DFT results

compound; symmetry; case; functional; remark; result; experiment
silver tetraiodozincate (Ag2ZnI4); P-42m; -; DFT-HSE06; -; calculated VBM–CBM gap 3.07 eV; -
WSnO4; Pnna; -; DFT-r2SCAN; -; V/N 13.8 A^3/atom; volume = 13.65 Å³/atom (diffraction)
In2Al5As5Sb2; R3m; -; PBEsol+D3; doubtful: it includes the strain energy of another functional's geometry; ΔH_f -0.27 eV/atom; -
LiSr2O6I; R-3; -; DFT-r2SCAN; -; electron effective mass m* 0.70 m_e; -
TiMo4Al3; I4/mmm; -; DFT-r2SCAN; -; V/N 15.4 A^3/atom; -
CaPdZnGa; R3m; -; DFT-HSE06; -; calculated VBM–CBM gap 0.00 eV; -
ScAg2Al3; P6/mmm; cell parameters taken from ScCu2Al3; r²SCAN-L; -; DOS within ~0.2 eV of E_F 0.266 states/eV per atom; -
BeCdHgTe3; P3m1; -; DFT-r2SCAN; -; calculated minimum direct band gap 0.830 eV; -